First-principles data

When ordered GaAs0.5Sb0.5 [P-4m2] (under biaxial strain of +0.75% in the (001) plane) is calculated with DFT-r2SCAN, the lattice constant a is 4.211 Å, the lattice constant c is 11.70 Å, the density is 5.381 g/cm³, the mean distance to the nearest neighbour is 2.549 Å, the shortest distance from Ga to its first shell of neighbours is 2.504 Å and the longest distance from Ga to its first shell of neighbours is 2.625 Å. When GaAl3N4 [R3m] (at 4 GPa) is calculated with DFT-r2SCAN, the lattice constant a is 3.093 Å, the lattice constant c is 30.32 Å, the density is 4.098 g/cm³, the mean distance to the nearest neighbour is 1.883 Å, the shortest distance from Al to its first shell of neighbours is 1.869 Å and the longest distance from Al to its first shell of neighbours is 1.890 Å. We ran DFT-r2SCAN on InBN2 [P-4m2] and found that its lattice constant a is 2.934 Å, its lattice constant c is 4.660 Å, its density is 6.361 g/cm³, its mean distance to the nearest neighbour is 1.784 Å, its shortest distance from In to its first shell of neighbours is 2.114 Å and its longest distance from In to its first shell of neighbours is 2.114 Å. We ran DFT-r2SCAN on NiAs-type NbS [P63/mmc] and found that its lattice constant a is 3.298 Å, its lattice constant c is 6.628 Å, its density is 6.647 g/cm³, its mean distance to the nearest neighbour is 2.524 Å, its shortest distance from Nb to its first shell of neighbours is 2.524 Å and its longest distance from Nb to its first shell of neighbours is 2.524 Å. In experiments on it, a = 3.33, c = 6.39 Å (NiAs type). When BiCa2K2As [P4mm] (under biaxial strain of +1.5% in the (001) plane) is calculated with DFT-r2SCAN, the lattice constant a is 5.320 Å, the lattice constant c is 7.979 Å, the density is 3.252 g/cm³, the mean distance to the nearest neighbour is 3.180 Å, the shortest distance from Bi to its first shell of neighbours is 3.188 Å and the longest distance from Bi to its first shell of neighbours is 3.436 Å. We ran DFT-PBEsol on Pb2TeSe6 [C2/m] and found that its lattice constant a is 13.63 Å, its lattice constant b is 4.013 Å, its lattice constant c is 8.843 Å, its density is 6.973 g/cm³, its mean distance to the nearest neighbour is 2.707 Å and its β of the conventional cell is 90.28 °. When Al2MgS4 [P-42m] is calculated with DFT-HSE06, the lattice constant a is 5.174 Å, the lattice constant c is 5.723 Å, the density is 2.239 g/cm³ and the mean distance to the nearest neighbour is 2.295 Å. We ran DFT-HSE06 on ordered Mg0.2Zn0.8Se0.4Te0.6 [R3m] (under uniaxial strain of +2% in the [1-100] direction) and found that its lattice constant a is 4.312 Å, its lattice constant c is 52.32 Å, its density is 4.955 g/cm³, its mean distance to the nearest neighbour is 2.573 Å, its shortest distance from Mg to its first shell of neighbours is 2.716 Å and its longest distance from Mg to its first shell of neighbours is 2.794 Å. When Au2MgF8 [C2/m] (under biaxial strain of -4.5% in the (001) plane) is calculated with r2SCAN+D3(BJ), the lattice constant a is 8.466 Å, the lattice constant b is 6.158 Å, the lattice constant c is 5.540 Å, the density is 6.742 g/cm³, the mean distance to the nearest neighbour is 1.915 Å and the shortest distance from Au to its first shell of neighbours is 1.903 Å. When α-Si3N4 (under biaxial strain of +1.5% in the (11-20) plane) is calculated with DFT-r2SCAN, the lattice constant a is 7.822 Å, the lattice constant c is 5.704 Å, the density is 3.122 g/cm³, the mean distance to the nearest neighbour is 1.737 Å, the shortest distance from N to its first shell of neighbours is 1.732 Å and the longest distance from N to its first shell of neighbours is 1.765 Å. Measurements on unstrained Si3N4 (α, P31c) find a = 7.765, c = 5.622 Å and a density of 3.19 g/cm³. When YAcK2Se4 [P2/m] is calculated with DFT-r2SCAN, the lattice constant a is 7.617 Å, the lattice constant b is 4.389 Å, the lattice constant c is 8.048 Å, the density is 4.616 g/cm³, the mean distance to the nearest neighbour is 3.053 Å and the β of the conventional cell is 108.3 °. When CuBS2 [I-42d] is calculated with DFT-r2SCAN, the lattice constant a is 4.988 Å, the lattice constant c is 9.034 Å, the density is 4.092 g/cm³, the mean distance to the nearest neighbour is 2.026 Å and the mean distance from Cu to its 4 nearest neighbours is 2.262 Å. In the lab, CuBS2 (I-42d) shows a = 5.044, c = 8.947 Å (powder X-ray diffraction). We ran DFT-r2SCAN on MgCd3S4 [P3m1] (-1.5% uniaxial strain along [0001]) and found that its lattice constant a is 4.149 Å, its lattice constant c is 13.20 Å, its density is 4.134 g/cm³, its mean distance to the nearest neighbour is 2.504 Å, its shortest distance from Mg to its first shell of neighbours is 2.444 Å and its longest distance from Mg to its first shell of neighbours is 2.485 Å. When PbZnAg2S4 [I-4] (under biaxial strain of -1% in the (001) plane) is calculated with DFT-r2SCAN, the lattice constant a is 5.780 Å, the lattice constant c is 11.30 Å, the density is 5.423 g/cm³, the mean distance to the nearest neighbour is 2.411 Å, the shortest distance from Ag to its first shell of neighbours is 2.536 Å and the longest distance from Ag to its first shell of neighbours is 2.538 Å. When CsGeTeS2 [P1] is calculated with DFT-r2SCAN, the lattice constant a is 7.218 Å, the lattice constant b is 7.497 Å, the lattice constant c is 7.607 Å, the density is 3.655 g/cm³, the mean distance to the nearest neighbour is 2.521 Å and the mean distance from Te to its nearest neighbour is 2.555 Å. We ran HSE06+D3 on BiSBr [P2_1/m] and found that its lattice constant a is 6.188 Å, its lattice constant b is 4.093 Å, its lattice constant c is 7.374 Å, its density is 5.708 g/cm³, its mean distance to the nearest neighbour is 2.746 Å and its β of the conventional cell is 90.92 °. When BiSBr (Pnma) is measured, the density is 6.83 g/cm³ (298 K, X-ray).